monoclinic CuMg₉O₁₀ (space group C2/m, no. 12) was studied in r2SCAN meta-GGA, where its formation energy equals -2.72 eV per atom.
monoclinic Cl₄CrCuF (space group C2/c, no. 15) was studied in r2SCAN+U, where its formation energy equals -1.40 eV per atom.
Within HSE06+D3, triclinic AsCdClO₂ (space group P1, no. 1) is found to have a formation energy of -1.23 eV per atom.
delta-I₃PbRb was studied in r2SCAN+rVV10, where its formation energy equals -1.15 eV per atom.
Within r2SCAN+rVV10, trigonal O₆Se₂Ti (space group P3̄, no. 147) is found to have a formation energy of -1.63 eV per atom.
Within r2SCAN+rVV10, orthorhombic AgRb₂S₄Ta (space group Fddd, no. 70) is found to have a formation energy of -1.18 eV per atom.
Within r2SCAN+U, trigonal BaFe₄MnO₈ (space group P3̄1m, no. 162) is found to have a formation energy of -1.97 eV per atom.
Within r2SCAN+U, monoclinic Mn₅O₈V (space group Cm, no. 8) is found to have a formation energy of -2.07 eV per atom.
Within r2SCAN+U+rVV10, orthorhombic Cl₃RbTi (space group Cmcm, no. 63) is found to have a formation energy of -2.07 eV per atom. Experimentally, Cl3RbTi (phase not stated) has a formation enthalpy of -246.6 kcal/mol.
Within r2SCAN+U+rVV10, MnFeO3 (space group P-1) is found to have a formation energy of -1.85 eV per atom.
tetragonal CrSiTi (space group P4/nmm, no. 129) was studied in r2SCAN meta-GGA, where its formation energy equals -0.53 eV per atom.
Within r2SCAN+U, triclinic AsFeNiO₅ (space group P1̄, no. 2) is found to have a formation energy of -1.51 eV per atom.
orthorhombic Mn₂NaPrSe₄ (space group Imma, no. 74) was studied in r2SCAN meta-GGA, where its formation energy equals -1.37 eV per atom.
orthorhombic AgSTl (space group Cmcm, no. 63) was studied in optB86b-vdW, where its formation energy equals -0.19 eV per atom. In experiments on AgSTl (Pnma), the formation enthalpy is -72.91 kJ/mol (298 K, EMF).
Within r2SCAN meta-GGA, monoclinic As₂S₅Si (space group C2, no. 5) is found to have a formation energy of -0.36 eV per atom.
rhombohedral Au₆Co₈Sn₁₃Zr₁₃ (space group R3, no. 146) was studied in r2SCAN meta-GGA, where its formation energy equals -0.58 eV per atom.
cubic NpSe (space group Fm3̄m, no. 225) was studied in r2SCAN+rVV10, where its formation energy equals -1.70 eV per atom.
Within r2SCAN meta-GGA, monoclinic Ir₂P₂SSe (space group P2₁, no. 4) is found to have a formation energy of -0.79 eV per atom.
double perovskite AgBr₆CrCs₂ was studied in r2SCAN+rVV10, where its formation energy equals -1.39 eV per atom.
Within r2SCAN meta-GGA, LaPtAs (space group P63/mmc) is found to have a formation energy of -1.47 eV per atom.
Within r2SCAN meta-GGA, tetragonal CuMnPt₂ (space group P4/mmm, no. 123) is found to have a formation energy of -0.49 eV per atom.
Within r2SCAN meta-GGA, W2ReCo (space group Cmcm) is found to have a formation energy of 0.15 eV per atom.
triclinic B₂Be₂CaO₆ (space group P1, no. 1) was studied in r2SCAN meta-GGA, where its formation energy equals -2.87 eV per atom.
SrMg2N2 (space group P-3m1) was studied in DFT (PBE), where its formation energy equals -0.68 eV per atom.
tetragonal Ir₂OsV₂Zn (space group P4̄m2, no. 115) was studied in r2SCAN meta-GGA, where its formation energy equals -0.38 eV per atom.
Within r2SCAN+U, AgMnFeO4 (space group P2/c) is found to have a formation energy of -1.42 eV per atom.
Within r2SCAN meta-GGA, hexagonal Au₄Lu₃Pr₂ (space group P6₃/mcm, no. 193) is found to have a formation energy of -0.71 eV per atom.
monoclinic BeNi₂Si (space group P2₁, no. 4) was studied in r2SCAN meta-GGA, where its formation energy equals -0.52 eV per atom.
CrRhTe2 (space group P-3m1) was studied in r2SCAN meta-GGA, where its formation energy equals -0.32 eV per atom.
Within DFT (PBE), BaNiO2 (space group Cmcm) is found to have a formation energy of -1.81 eV per atom.
Within r2SCAN+rVV10, triclinic Fr₄S₅Sb₂ (space group P1, no. 1) is found to have a formation energy of -0.99 eV per atom.
Within r2SCAN meta-GGA, monoclinic Ge₂Na₂O₇Sn (space group C2/c, no. 15) is found to have a formation energy of -1.91 eV per atom.